Computed values

crystal  symmetry  system  expt.  method  result
trigonal C₄Ge₂Si₃Sn₃  P3m1  at 1 GPa  -  r2SCAN  lattice parameter a 3.358 angstrom; c lattice constant 20.51 angstrom; density ρ 5.252 g/cc; average nearest-neighbor distance ⟨dNN⟩ 2.064 angstrom
cubic CaFe₃O₄  Pm-3m  spins up-up-down  -  PBEsol  theoretical bandgap energy 0.0 eV
monoclinic O₂Si  P2₁  -  O2Si (P42/mnm): optical gap 8.75 eV (single crystal, 290 K, optical absorption threshold)  MGGAC  theoretical direct band gap 6.836 eV
cubic CoMnSnZr  F-43m  -  -  r2SCAN  Poisson's ratio νH in the Hill approximation 0.252; isotropic aggregate VP 5.980 km s⁻¹; transverse wave speed cT in a polycrystalline solid 3.445 km s⁻¹; Debye temperature derived from elastic moduli 460.4 K